Calculated properties

Task: estimate the r²SCAN+rVV10 result for SnPbGe2Te6 [P312, no. 149].
Answer: volume per atom 33 Å³ per atom

Task: estimate the SCAN+rVV10 result for CaO (8 GPa).
Answer: volume per atom 13 Å³ per atom
When CaO (Fm-3m) at ambient pressure is measured, the volume is 13.92 Å³/atom (298 K, diffraction).

Task: estimate the PBEsol result for BaSrNb2O6 [Fm-3m, no. 225] (2.5 GPa).
Answer: volume per atom 13 Å³ per atom

Q: What does r²SCAN-L give for Rb2CsTcO4 [I-4, no. 82]?
A: The volume per atom is 22 Å³ per atom.